When undoped Li2 O3 Pt1 (C2/m) is measured, the band gap is 2.3 eV (UV-visible reflectance). With AM05, we obtain for the point defect Pb_Li (site 1 of 3) in monoclinic Li2 O3 Pt1 (C2/m) (1 in 12) a calculated largest energy gap near the Fermi level of 1.349 eV and a calculated electronic gap between occupied and empty levels of 0.000 eV.
Calculations on a neutral B vacancy in MgB2F8 (C2/m) (33-atom cell) with r2SCAN+D4 yield a total spin magnetic moment of the cell of 1 Bohr magnetons and a largest on-site spin moment of 0.501 Bohr magnetons.
Calculations on Sn2GeSi (P-6m2) with HISS yield a N(E) within ~0.4 eV of EF of 0.011 states/eV per atom.
Calculations on N substituting for O (site 8 of 8) in HfTiSi2O8 (Pm) (1 in 32) with PBEsol+U yield a calculated electronic gap between occupied and empty levels of 0.975 eV.
Experiment gives undoped ZrO2 (P21/c) a band gap of 5.5 eV. Calculations on the point defect Ru_Zr in m-ZrO2 (25% Ru) with OFR2 (remark: doubtful) yield a calculated largest energy gap near the Fermi level of 0.743 eV.
With HSE06, we obtain for a neutral O interstitial in Cs2NaInBr6 (Fm-3m) (30-atom cell, from the pure elements) (remark: doubtful: it includes the strain energy of another functional's geometry) an E_f of 0.65 eV.
With r2SCAN, we obtain for a (110) slab of orthorhombic Fr2 Pd3 Te4 (Fmmm) (6.0 Å film) a specific surface energy of 0.50 J/m².
With r2SCAN+SOC, we obtain for rhombohedral As3 Ge1 Te3 Y8 (R-3m) a N(E) within ~0.4 eV of EF of 0.404 states/eV per atom.